| Compound | Space group | Method | Volume [Å³/atom] | experiment |
|---|---|---|---|---|
| Ca5(PO4)3F | P63/m | vdW-DF-cx | 12 | volume 12.47 Å³/atom (diffraction) |
| dicalcium nitride (Ca2N) | R-3m, no. 166 | PBEsol | 23 | volume 24.02 Å³/atom (298 K, diffraction) |
| AlB2-type LuB2 | P6/mmm | PBE | 11 | volume 11.26 Å³/atom (diffraction) |
| Na2Zn3(SeO3)4 | C2/c, no. 15 | AM05 | 15 | volume 14.16 Å³/atom (293 K, diffraction) |
| tetragonal thallium monosulfide | I4/mcm, no. 140 | revTPSS | 26 | volume 25.76 Å³/atom (diffraction) |
| C15 HfV2 | Fd-3m | PBEsol | 16 | volume 16.80 Å³/atom (diffraction) |
| enargite-type copper thiophosphate | - | r²SCAN+D3 | 17 | volume 17.52 Å³/atom (diffraction) |
| γ-silicon nitride | Fd-3m, no. 227 | r²SCAN0 | 8 | Si3N4 (P63/m): volume 10.39 Å³/atom (150 K, diffraction) |
| titanium dibromide (TiBr2) | P-3m1, no. 164 | LAK | 28 | - |
| KB6 | Pm-3m | BLYP | 11 | - |
| defect chalcopyrite mercury indium selenide | - | LDA | 27 | volume 28.00 Å³/atom (diffraction) |
| pyrite-type rhodium diselenide | - | r²SCANh | 18 | volume 17.84 Å³/atom (diffraction) |
| Cs2HgSn3S8 | P212121, no. 19 | r²SCAN | 32 | volume 30.25 Å³/atom (293 K, diffraction) |
| wüstite (iron(II) oxide) | - | AM05 | 9 | volume 10.12 Å³/atom (298 K, diffraction) |
| orthorhombic zinc monoantimonide | Pbca, no. 61 | optB88-vdW | 25 | volume 24.41 Å³/atom (diffraction) |
| rock-salt lithium chloride | Fm-3m, no. 225 | r²SCAN | 17 | volume 17.00 Å³/atom (diffraction) |
| C16 Zr2Ni | I4/mcm, no. 140 | vdW-DF2 | 20 | volume 18.47 Å³/atom (diffraction) |
| ScRh3 | Pm-3m, no. 221 | revPBE | 15 | volume 14.83 Å³/atom (diffraction) |
| BaMgF4 | Cmc21 | LDA | 14 | volume 14.50 Å³/atom (200 K, diffraction) |
| Tl2TeI6 | P21/c, no. 14 | optB86b-vdW | 40 | volume 40.12 Å³/atom (diffraction) |
| wurtz-stannite AgCd2GaS4 | - | LAK | 25 | volume 23.30 Å³/atom (293 K, diffraction) |
| L12 PdCu3 | - | OFR2 | 12 | volume 12.56 Å³/atom (diffraction) |
| Ni2VGa | Fm-3m | PET-OMat (a learned potential that was trained on PBE), at its own relaxed structure and not DFT's | 12 | volume 12.23 Å³/atom (diffraction) |
| D024 TiPd3 | P63/mmc, no. 194 | LAK | 16 | TiPd3 (Pm-3m): volume 13.94 Å³/atom (diffraction) |
| uranium monoxide (UO) | Fm-3m, no. 225 | revPBE+D3 | 14 | volume 14.89 Å³/atom (diffraction) |
| sulvanite Cu3VS4 | P-43m, no. 215 | optB86b-vdW | 19 | volume 19.59 Å³/atom (diffraction) |
| zinc oxide (ZnO) | - | r²SCAN+D3 | 12 | volume 11.90 Å³/atom (298 K, diffraction) |
| CsCl-type PdIn | - | optB88-vdW | 18 | - |
| germanium (Ge) | - | HSEsol | 22 | volume 22.63 Å³/atom (298 K, diffraction) |
| Ba3Ta2Se9 | P21/c | vdW-DF-cx | 28 | volume 28.37 Å³/atom (273 K, diffraction) |
| BaIn2O4 | P21/c, no. 14 | RPBE | 16 | volume 14.68 Å³/atom (diffraction) |
| alpha-ThC2 | C2/c | AM05 | 15 | volume 14.69 Å³/atom (diffraction) |